First-principles data

optB86b-vdW run on yttrium indium telluride (YInTe3) in R3m finished: E_f = -0.83 eV per atom
r²SCAN run on Li3CuO2 in R-3m finished: E_f = -1.56 eV per atom
r²SCAN+rVV10 run on KZn2Sb2 in I4/mmm finished: E_f = -0.32 eV per atom
r²SCAN+rVV10 run on cubic NaTaO3 finished: E_f = -2.91 eV per atom [experiment: NaTaO3 (orthorhombic perovskite, Pnma): formation enthalpy -1378 kJ/mol (powder, 298 K, oxide melt solution calorimetry with thermochemical cycle)]
optB86b-vdW run on Ge5Te4Br2 in Cm finished: E_f = -0.20 eV per atom
r²SCAN run on Sb2O3 in Ama2 finished: E_f = -1.39 eV per atom [experiment: Sb2O3 (phase not stated): formation enthalpy -165.4 kcal/mol (291 K)]
r²SCAN run on thallium lead niobium oxide (TlPb2Nb3O10) in C2/m finished: E_f = -2.37 eV per atom
r²SCAN+rVV10 run on B2SeS in P6_3mc finished: E_f = -0.32 eV per atom
r²SCAN run on sodium aluminum tin sulfide (NaAlSnS4) in I-4 finished: E_f = -0.99 eV per atom
GGA-PBEsol run on PaOs3 in Pm-3m finished: E_f = -0.10 eV per atom
r²SCAN run on CeRuPN in P4/nmm finished: E_f = -1.34 eV per atom
r²SCAN run on sodium copper sulfide (NaCuS) in P6_3/mmc finished: E_f = -0.80 eV per atom
vdW-DF-cx run on KBaSCl in R3m finished: E_f = -2.10 eV per atom
r²SCAN run on ZnGaAl in Cmcm finished: E_f = 0.14 eV per atom
r²SCAN run on rubidium copper silicide (Rb3CuSi4) in Ama2 finished: E_f = -0.08 eV per atom
r²SCAN run on Li2MoRuAl4 in P4/mmm finished: E_f = -0.29 eV per atom